orthorhombic tridymite (silicon dioxide) (space group C222_1), uniaxially strained by +1.6% along [100] by AM05 → calculated electronic band gap 5.7 eV [experiment: unstrained SiO2 (amorphous, fused silica): band gap = 9.0 eV (298 K)]
delafossite cuprous aluminate (space group R-3m), +1% biaxial strain parallel to (10-10) by HSE → calculated electronic band gap 3.4 eV
orthorhombic K4Cu4SeS3 (space group Imm2) by DD-RSH-CAM → calculated electronic band gap 2.1 eV
tetragonal CsKRb2Mg4Sb4 (space group I4mm) by HSE → calculated electronic band gap 1.6 eV
Sn3Se4Te2 (space group P-3m1), -0.8% uniaxial strain along [11-20] by r²SCAN+D3(BJ) → calculated electronic band gap 0.0 eV
tetragonal Ir5Ni (space group P4/mmm) by HSE12s → calculated electronic band gap 0.0 eV
Rb2HgSe2 (space group I4/mmm), on the lattice of K2HgSe2 by GW (G0W0 from PBE) → calculated electronic band gap 3.3 eV
orthorhombic zinc metavanadate (ZnV2O6) (space group Amm2), P = 8 GPa by HSEsol → calculated electronic band gap 3.2 eV [experiment: ZnV2O6 (C2/m) at ambient pressure: band gap = 2.09 eV (powder, diffuse reflectance)]
wurtzite magnesium telluride, uniaxially strained by -1% along [11-20] by GGA-PBEsol → calculated electronic band gap 2.4 eV [experiment: unstrained MgTe (β, wurtzite, P63mc): band gap = 3.49 eV (direct)]
trigonal NaLi2AcP2 (space group P-3m1) by HSE → calculated electronic band gap 1.5 eV
cubic tungsten dioxide (WO2) (space group Fm-3m), +1% biaxial strain parallel to (001) by GGA-PBEsol → calculated electronic band gap 0.0 eV
NaGeO6I (space group P312), -1% biaxial strain in the (0001) plane by r²SCAN+D3(BJ) → calculated electronic band gap 3.7 eV
monoclinic bismuth sulfide iodide (BiSI) (space group P2_1/m), at the lattice parameters of BiSBr by HSE06+D3 → calculated electronic band gap 2.1 eV [experiment: unstrained BiSI (Pnma): band gap = 1.63 eV (band-edge photoluminescence peak at room temperature)]
orthorhombic Y4AsBiSb2 (space group Cmmm), -1.2% biaxial strain parallel to (001) by HSE → calculated electronic band gap 0.0 eV
trigonal HgZn3S3Te (space group P3m1) by LDA → calculated electronic band gap 0.0 eV
orthorhombic strontium hafnate (SrHfO3) (space group Cmcm), at the lattice parameters of SrPtO3 by WC → calculated electronic band gap 2.9 eV [experiment: unstrained SrHfO3 (cubic perovskite, Pm-3m): band gap = 6.1 eV]